vdW-DF3-opt2 run on rocksalt HfC finished: unit-cell parameter a = 4.630 Å [experiment: a = 4.638 Å (fcc)]
vdW-DF3-opt2 run on Pt2Al3 [P-3m1] finished: unit-cell parameter a = 4.213 Å, lattice parameter c = 5.226 Å [experiment: a = 4.209 Å (hexagonal)]
PBE+U run on thortveitite-type Mn2P2O7 [C2/m] finished: unit-cell parameter a = 6.746 Å, cell length b = 8.726 Å, lattice parameter c = 4.609 Å, angle between the a and c axes = 102.89 degrees [experiment: a = 6.62, b = 8.578, c = 4.538 Å (powder, 296 K, X-ray diffraction, on the paper's own axes)]
DFT (PBEsol) run on orthorhombic ZnYCsSe₃ [Cmcm] finished: unit-cell parameter a = 4.101 Å, cell length b = 15.766 Å, lattice parameter c = 10.816 Å [experiment: a = 4.141, b = 15.815, c = 10.928 Å (153 K, diffraction, on the paper's own axes)]
revPBE+D3 run on BiTeI [P3m1] finished: unit-cell parameter a = 4.311 Å, lattice parameter c = 6.746 Å [experiment: a = 4.31, c = 6.83 Å (CdI2 type (C6))]
HSE06+D3 run on zinc-blende InAs [F-43m] finished: unit-cell parameter a = 6.026 Å [experiment: a = 6.06 Å (300 K)]
optB86b-vdW run on Magnéli phase Ti₄O₇ finished: unit-cell parameter a = 5.582 Å, cell length b = 6.893 Å, lattice parameter c = 7.123 Å, interaxial angle alpha = 64.22 degrees, angle between the a and c axes = 71.29 degrees, lattice angle γ = 75.30 degrees [experiment: a = 5.593 Å (X-ray diffraction, on the paper's own axes)]
vdW-DF3-opt2 run on trigonal CsNO₃ finished: unit-cell parameter a = 10.766 Å, lattice parameter c = 7.637 Å [experiment: a = 10.95, c = 7.716 Å (II (trigonal), 298 K)]
revPBE+D3 run on iridarsenite (IrAs₂) finished: unit-cell parameter a = 6.028 Å, cell length b = 6.064 Å, lattice parameter c = 6.145 Å, angle between the a and c axes = 113.27 degrees [experiment: a = 6.055, b = 6.072, c = 6.159 Å (powder, on the paper's own axes)]
r2SCANh run on Cu2ZnGeSe4 [I-4] finished: unit-cell parameter a = 5.598 Å, lattice parameter c = 11.093 Å [experiment: a = 5.61 Å (X-ray diffraction)]
DFT (PBE) run on monoclinic Cs₂CO₃ [P2₁/c] finished: unit-cell parameter a = 6.257 Å, cell length b = 10.579 Å, lattice parameter c = 8.254 Å, angle between the a and c axes = 94.01 degrees
r2SCAN meta-GGA run on brucite (MgO₂H₂) finished: unit-cell parameter a = 3.137 Å, lattice parameter c = 4.667 Å [experiment: a = 3.13, c = 4.74 Å (brucite)]